DFT results

When rhombohedral Au6Si (space group R-3m, No. 166) is calculated with SevenNet-l3i5 (machine-learned potential), the atomic volume is 18.0 A^3/atom.
When monoclinic MgCuAgZn6 (space group Cm, No. 8) is calculated with r²SCAN, the electronic density of states near the Fermi level (within about 0.2 eV) is 0.242 states/eV per atom.
When NbSn2 (Fddd) is measured, the volume is 22.19 Å³/atom (diffraction). When orthorhombic NbSn2 (space group Fddd, No. 70) is calculated with PET-MAD-S 1.6 (machine-learned potential), the atomic volume is 22.4 A^3/atom.
We ran PET-OMAD-S (machine-learned potential) on wolframite-type GaTaO4 ((010)-plane biaxial strain: -1%) and found that its atomic volume is 10.5 A^3/atom.
We ran vdW-DF-cx on tetragonal LaCuAuSn2 (space group I-4m2, No. 119) and found that its electronic density of states near the Fermi level (within about 0.2 eV) is 0.286 states/eV per atom.
When cubic TiTa4Mo (space group F-43m, No. 216) is calculated with r²SCAN, the atomic volume is 18.3 A^3/atom.
We ran GGA-PBEsol on La6CuAuAl6Si4 (space group P-62m) and found that its formation energy from the elements is -0.62 eV/atom.
When trigonal Sc2C (space group P-3m1, No. 164) (under an applied pressure of 16 GPa) is calculated with HISS, the electronic density of states near the Fermi level (within about 0.2 eV) is 0.351 states/eV per atom and the Fermi-surface average of vF is 2.863 10⁵ m/s.
When cubic KBaP (space group F-43m, No. 216) ((110)-plane biaxial strain: -2.4%) is calculated with GGA-PBEsol (remark: doubtful), the hole effective mass (harmonic mean over directions) is 1.206 m_e.
We ran HSE on monoclinic CsZn2I5 (space group C2, No. 5) and found that its calculated band gap is 4.19 eV.
When orthorhombic Mg3TeSe2 (space group Immm, No. 71) is calculated with OFR2 (remark: doubtful), the electron effective mass m* is 0.28 m_e.
When trigonal La2Au6Al (space group P-3m1, No. 164) is calculated with HSE, the elastic stiffness constant C44 is 30.95 GPa, the Poisson's ratio (Voigt–Reuss–Hill average) is 0.390, the longitudinal sound velocity vl (polycrystalline) is 3.131 km/s, the polycrystalline shear wave velocity is 1.329 km/s and the Debye temperature from elastic wave velocities is 160.2 K.
When orthorhombic Au2Cu3NiSn2 (space group Amm2, No. 38) is calculated with r2SCAN+rVV10, the atomic volume is 15.4 A^3/atom.
When monoclinic HfZrTi2S4Se4 (space group C2/m, No. 12) (under an applied pressure of 4 GPa) is calculated with r2SCAN+D3(BJ), the lattice parameter a is 11.31 Å, the unit cell dimension b is 7.054 Å, the length of lattice vector c is 8.296 Å, the density ρ is 5.505 g/cm³, the mean NN distance is 2.480 Å and the shortest Se nearest-neighbour distance is 2.537 Å.
We ran PET-MAD-S 1.6 (machine-learned potential) on monoclinic Sr2CaTl2As4 (space group C2/m, No. 12) and found that its minimum optical phonon frequency ω_min at the Γ point (imaginary modes negative) is -27.25 cm⁻¹.
When hexagonal RbZnP (space group P-6m2, No. 187) is calculated with GGA-PBEsol, the bulk modulus B0 is 40 GPa.